Benchmark for C6ON4 (P21/c)

### Volume
| source | value | notes |
|---|---|---|
| r²SCAN+D4 | 14.53 Å³/atom | calculated |
| HSE06+D3 | 15.04 Å³/atom | calculated |
| r²SCAN+rVV10 | 13.94 Å³/atom | calculated |
| experiment | 14.86 Å³/atom | 100 K, diffraction |